crystal & symmetry & system & functional & remark & result & lab value \\
\hline
TiHf4AlC2 & P-6m2 & - & DFT (PBEsol) & - & B0 141 GPa & - \\
HfGe3Si2N8 & R3m & - & AK13 & - & calculated energy band gap 2.8 eV & - \\
B₂Nb₄SSn & P6̄m2, hexagonal & - & hybrid DFT (HSE06) & - & softest optical mode frequency at q = 0 (negative if unstable) 93.37 cm⁻¹ & - \\
zinc-blende ZnSe & - & - & r2SCAN+D3(BJ)-ATM & without LO-TO splitting & highest-frequency Γ mode without LO–TO splitting 209 cm⁻¹ & highest zone-centre phonon = 205 cm⁻¹ (zinc blende, powder, 300 K, Raman scattering) \\
As₃Ga₂In₂Sb & R3m, rhombohedral & - & DFT (r2SCAN) & - & formation energy from the elements -0.3 eV atom⁻¹ & - \\
Ba₃Hf₄O₁₂Sr & Amm2, orthorhombic & biaxially strained by +2.4% in the (001) plane & PET-MAD-S 1.6 (machine-learned potential) & - & strain energy 15.82 meV atom⁻¹; mean in-plane stress (negative in compression) 7.151 GPa & - \\
Al₂NP & Pmc2₁, orthorhombic & -1.5% axial strain in the [010] direction & DFT (LDA) & - & calculated direct gap Eg,dir 0.743 eV & - \\
Ba₆S₈Zr & Fm3̄m, cubic & - & DFT (PBEsol) & - & B0 45 GPa & - \\
ClHfS₂Tl & P2₁/m, monoclinic & -3% axial strain in the [010] direction & HISS & - & calculated energy band gap 2.5 eV & - \\
CuScSi & P6₃/mmc, hexagonal & (0001)-plane biaxial strain: +1.6%, cell clamped out of plane & r2SCAN-L & - & mean density of states in a window of roughly ±0.2 eV centred on EF 0.398 states/eV per atom; strain energy 6.750 meV atom⁻¹; mean in-plane stress (negative in compression) 4.673 GPa & - \\
Ag₂CaS₄Sn & I4̄2m, tetragonal & - & DFT (PBEsol) & doubtful & orientationally averaged electronic relative permittivity εr,∞ 6.870; polarization-averaged long-wavelength refractive index 2.621 & - \\
InN₃Sc₂ & I4/mmm, tetragonal & biaxially strained by +2.25% in the (001) plane & DFT (PBEsol) & - & strain energy 12.78 meV atom⁻¹; mean in-plane stress (negative in compression) 7.573 GPa & - \\
Ru₂O₃ (ruthenium(III) oxide) & Immm, orthorhombic & - & SevenNet-l3i5 (machine-learned potential) & without LO-TO splitting & highest-frequency Γ mode without LO–TO splitting 719 cm⁻¹ & - \\
Sc₂O₃ (scandium oxide) & R3̄, rhombohedral & - & SCAN+rVV10 & - & cell volume per atom 12 Å3/atom & Sc2O3 (Ia-3): volume = 11.96 Å³/atom (diffraction) \\
AlHfNbO₆ & P3̄1c, trigonal & - & DFT (r2SCAN) & - & electron effective mass m* 1.14 m_e & - \\
VFeSb & P63/mmc & - & DFT (r2SCAN) & doubtful & formation energy from the elements 0.2 eV atom⁻¹ & - \\